First-principles data

Experimentally, AgSbTe2 (alloy, Fm-3m) has a band gap of 0.3 eV (optical reflectance). When L10 AgSbTe2 is calculated with HSE, the calculated band gap is 0.00 eV.

We ran r²SCAN on ordered AcW0.5Mo0.5N3 (P4mm) and found that its formation energy is -1.12 eV per atom.

When SrAu2Al (Pnma) is calculated with r²SCAN, the field gradient Vzz (Sr) is -3.04 ×10²¹ V/m², the field gradient's asymmetry (Sr) is 0.62, the quadrupole coupling size (Sr) is 22.4 MHz, the highest NQR line (Sr) is 3.61 MHz, the field gradient Vzz (Al) is 2.07 ×10²¹ V/m² and the field gradient's asymmetry (Al) is 0.04.

We ran r²SCAN on scheelite-type SrMoO4 (I41/a) and found that its electron mass (in the ab plane) is 2.2 m_e and its electron mass (along c) is 6.4 m_e.

We ran r²SCAN on Y2In3 (Cmce) and found that its mean interband ε2 from 800 to 2500 nm is 26.

In experiments on KCuCl3 (P21/c), the refractive index is 1.9 (at 589 nm, greatest principal value). We ran r2SCAN+rVV10 shifted to the HSE06 gap on sanguite (KCuCl3) (P21/c) and found that its refractive index at 589 nm (at 8° from a) is 1.75, its refractive index at 589 nm (along b) is 1.82 and its refractive index at 589 nm (nearly perpendicular to the ab plane) is 2.15.

When SrLa5Se6 (C2/m) is calculated with r2SCAN+rVV10, the calculated band gap is 0.00 eV.

When SiSeS (P21/c) is calculated with r2SCAN+rVV10, the elastic constant (C46) is -7.3 GPa.

When Cs3Rb2I5 (C2/m) is calculated with r²SCAN, the r2SCAN gap without the coupling is 4.53 eV.

When Ca2BiSbO6 (P21/m) is calculated with r²SCAN, the volume is 13.7 Å³ per atom.

When Cs2PoBr4Cl2 (I4/mmm) is calculated with r2SCAN+rVV10, the mean electron effective mass is 0.51 electron masses.

When Ag2PS5 (Cm) is calculated with r2SCAN+rVV10, the field gradient Vzz (Ag) is 11.5 ×10²¹ V/m², the field gradient's asymmetry (Ag) is 0.33, the field gradient Vzz (P) is 1.16 ×10²¹ V/m² and the field gradient's asymmetry (P) is 0.44.